Calculated properties

According to r²SCAN+rVV10, orthorhombic CsCdAuTe<sub>2</sub> in Cmme has a formation energy of -0.69 eV per atom.

According to r²SCAN, hexagonal V<sub>2</sub>P in P-62m has a formation energy of -0.85 eV per atom.

According to r²SCAN+rVV10, orthorhombic CsKS<sub>3</sub> in Cmc2<sub>1</sub> has a formation energy of -0.95 eV per atom.

According to r²SCAN, FeB-type YCu has a formation energy of -0.24 eV per atom. Measurements on YCu (Pm-3m) find a formation enthalpy of -39 kJ/mol.